First-principles data

Within PBEsol, AgTe5 (space group Cmcm) is found to have an electrical resistivity of a square nanowire 8 nm wide at 300 K of 34.7 μΩ·cm.

Within G0W0 with the Bethe-Salpeter equation (from r2SCAN), Ag2ZnPtO4 (space group P-31m) (remark: estimated for the indirect exciton, with the direct one at 1.36 eV) is found to have a theoretical G0W0+BSE optical gap of 0.85 eV.

Na5Ca2N (space group R-3m) was studied in r2SCAN+rVV10, where its average volume per atom equals 31.2 A^3/atom.

Within HSE06, orthorhombic Sn₃Sc₂TeO₁₂ (space group Cmmm) is found to have a theoretical Eg (direct) of 3.57 eV.

tetragonal In₂TlRbSe₄ (space group P4/nbm) was studied in HSE06, where its theoretical E_gap equals 2.15 eV.

Within r2SCAN, Cd2TeS (space group I-42d) is found to have a shear modulus of 16 GPa and a Young modulus of 42 GPa.

monoclinic Sn₂Cu₃LiO₆ (space group C2/m) (temperature: 300) was studied in Boltzmann equation in PET-MAD, on a structure that the potential relaxed and DFT didn't, where its relative weight of the Wigner coherence term in κ_lat at 300 K (BTE with an ML interatomic potential) equals 3.03 %, its four-phonon scattering rate normalized to the total rate for heat-carrying phonons at 300 K (BTE with MLP force constants) equals 16.1 %, its mean free path above which phonons carry half of the heat at 300 K (Boltzmann transport, machine-learned potential) equals 57.3 nm, its MLIP lattice thermal conductivity in the a direction at 300 K from the phonon BTE equals 6.05 W/mK, its lattice contribution to the thermal conductivity along b at 300 K (Boltzmann transport, ML interatomic potential) equals 4.12 W/mK and its lattice thermal conductivity along the c axis at 300 K (BTE, MLIP) equals 13.38 W/mK.

Within r2SCAN+U, monoclinic ordered W₀.₅Mo₀.₅O₃ (space group P2₁/c) is found to have a total magnetic moment per atom of 0.00 μB per atom.

rhombohedral Sn₂S₃ (space group R-3m) was studied in vdW-DF-cx, where its ΔHf equals -0.43 eV per atom. As measured, Sn2S3 (Pnma) has a formation enthalpy of -254 kJ/mol (at 298 K, by Knudsen effusion).

Bi8Zr3Ti5O28 (space group P1) was studied in r2SCANh (remark: without LO-TO splitting), where its ω_max(Γ) equals 800 cm-1.

alpha-Ga₂O₃ was studied in r2SCAN, where its total magnetic moment per atom equals 0.00 μB per atom.

Within HSE06, Ca2SnO4 (space group Pbca) is found to have a theoretical E_gap of 4.76 eV. Experimentally, Ca2SnO4 (Pbam) has a band gap of 5.05 eV.